DFT results

At the PET-OMat-S (machine-learned potential) level, a neutral Zr vacancy in Zr2PtGa3 [P63/mmc] (36-atom cell, from the pure elements) shows a formation energy of 2.0 eV.
According to r2SCAN, the Zr3Al2(100) surface [P42/mnm] (3.8 Å film) has a work function of 3.9 eV.
At the HSE06 level, a substitutional Ga impurity at the Zn site in CsAuZnTe2 [C2/m] (1 in 6) shows a calculated widest gap near the Fermi level of 1.253 eV and a calculated gap between filled and empty levels of 0.000 eV.
According to rVV10, a substitutional Sn impurity at the Al site in WFe2Al [P4/mmm] (1 in 8) (remark: doubtful: it includes the strain energy of another functional's geometry) has a substitution energy of 1.9 eV.
According to PBEsol, a neutral Sn-on-Bi antisite in InSnBi [P3m1] (27-atom cell) has a mean outward shift of the defect site's first shell of neighbours of -0.021 Å and a largest shift of a host atom of 0.036 Å.
At the MS1 level, the La3GaSi(010) surface [P21/m] (7.3 Å film) shows a work function of 3.2 eV.
At the HSE06 level, the Mg2SeTe(110) surface [I-42d] (8.8 Å film) shows an ionization energy of 6.5 eV.
At the LDA level, the CaMgBi(100) surface [I4/mmm] (6.8 Å film) shows a work function of 3.3 eV.
At the WC level, ScNi2Pt3 [Cmmm] shows a calculated band gap of 0.0 eV.
According to PBEsol, the U2Ru2Sn(100) surface [P4/mbm] (11.2 Å film) has a surface energy of 1.9 J/m².
According to r2SCAN+rVV10, Sc2CoSi2 [C2/m] has a density of states within about 0.4 eV of the Fermi level of 0.640 states/eV per atom.
At the HSE06 level, the MgTl2Cl4(001) surface [C2/m] (15.1 Å film) shows a surface energy of 0.1 J/m².
At the sX-LDA level, ScAlGe [Cmcm] shows a calculated band gap of 0.0 eV.
At the PBEsol level, the HfAu5(110) surface [C2/m] (14.4 Å film) shows a work function of 5.1 eV.
At the HSE06 level, the GaBN2(11-20) surface [P3m1] (5.7 Å film) shows a mean distance to the nearest neighbour of 1.550 Å, a distance between the film's outermost nuclei of 4.750 Å and a shortest distance between two atoms of 1.443 Å.
According to r2SCAN, a (110) film of WRh8 (about 11 Å thick ({100} on the underlying cubic axes), with Pt for the outermost Rh) has a work function of 5.3 eV.
At the r2SCAN level, a substitutional Ge impurity at the Si site in Ba2SiS4 [Ama2] (1 in 4) shows a substitution energy of 1.1 eV.
According to HSE06, the MgB4(001) surface [Pnma] (11.1 Å film) has a work function of 3.7 eV.
At the HSEsol level, the TiAl6(100) surface [C2/m] (14.2 Å film) shows a density of states within about 0.2 eV of the Fermi level of 0.401 states/eV per atom.
At the PBEsol+U level, a substitutional F impurity at the O site (next to 2 Mn and 1 W) in Mn2HfWO8 [Cmmm] (1 in 16) (remark: not the ground state) shows a net spin moment of the cell of 17 μB and a largest spin moment on one atom of 4.275 μB.
At the r2SCAN-L level, B substituting for Al (site 2 of 3) in InAl5N4As2 [R3] (1 in 10) (remark: doubtful: it includes the strain energy of another functional's geometry) shows a substitution energy of 3.2 eV.
At the r2SCAN+D3(BJ) level, an isolated sheet of CdSn2I6 [C2/m] (1 layer) shows an ionization energy of 5.9 eV.
At the GW (G0W0 from HSE06) level, chalcopyrite MgSiP2 shows a calculated band gap of 2.4 eV. In the lab, MgSiP2 (I-42d) shows a band gap of 2.34 eV (chalcopyrite, UV-vis-NIR transmittance).
According to r2SCAN+rVV10, Zr2TiRuN4 [P21/m] has a density of states within about 0.4 eV of the Fermi level of 0.251 states/eV per atom.
At the MS2 level, the RbKNaSb(110) surface [F-43m] (11.5 Å film) shows an ionization energy of 2.6 eV.
According to PBEsol, a substitutional O impurity at the N site in LaRh2Si2N [I4/mmm] (1 in 5) has a substitution energy of -1.9 eV.
According to HSE06, the ZrPbO4(110) surface [I41/a] (3.7 Å film) has an ionization energy of 7.6 eV.
At the r2SCAN level, a neutral Zn vacancy in BaSrAg2Zn2 [P-3m1] (24-atom cell, from the pure elements) shows a formation energy of 0.5 eV.
According to Stillinger-Weber (force field), HgZn3Te4 [Cm] (remark: without LO-TO splitting) has a highest zone-center phonon of 273 cm⁻¹.
At the HSE06 level, A15 V3Ir shows a density of states within about 0.4 eV of the Fermi level of 0.414 states/eV per atom.
According to r2SCAN, Zn2STe [I-42d] has a volume of 23 Å³ per atom.
According to MACE-MPA-0+D3(BJ) (machine-learned potential), scheelite-type PrAsO4 has a volume of 13 Å³ per atom.